DFT results

KI in Pm-3m, no. 221 | HSEsol | calculated E_gap 4.11 eV [experiment: KI (Fm-3m): band gap = 6.3 eV]
SnO2 in P42/nmc, no. 137 | RPBE | calculated lowest direct band-gap energy E_dir 0.855 eV [experiment: SnO2 (rutile, P42/mnm): band gap = 3.8 eV (powder, UV-vis-NIR diffuse reflectance)]
MnIrSi in Pnma, no. 62 | PBEsol | calculated E_gap 0.00 eV
FeB in Pnma, no. 62, (0 0 1) surface, 4.0 Å thick layer | PBE (remark: doubtful: it includes the strain energy of another functional's geometry) | surface energy σ 2.63 J m⁻²